Calculated properties

crystal	symmetry	theory	volume [Å³ per atom]	expt.
Ni4V4Si5P2	I4/mmm, No. 139	GGA-PBE	12.2	-
Cu3Co3Sb2	P4mm, No. 99	PET-OMat-S (machine-learned potential)	13.6	-
Ga8FeHo2	P4/mmm, No. 123	GGA-PBE	18.2	-
NaCl-type yttrium monosulfide	-	GGA-PBEsol	20.3	volume 20.65 Å³/atom (diffraction)
L12 FeNi3	Pm-3m, No. 221	LAK	11.5	volume 11.14 Å³/atom (diffraction)
CdAgCa4Li2	R-3m, No. 166	PET-MAD-S 1.6 (machine-learned potential)	27.6	-
Ni3Ta	Fm-3m, No. 225	r²SCAN	12.2	Ni3Ta (Pmmn): volume 12.34 Å³/atom (diffraction)
Fe4Mn	Fmmm, No. 69	MEAM (force field)	11.8	-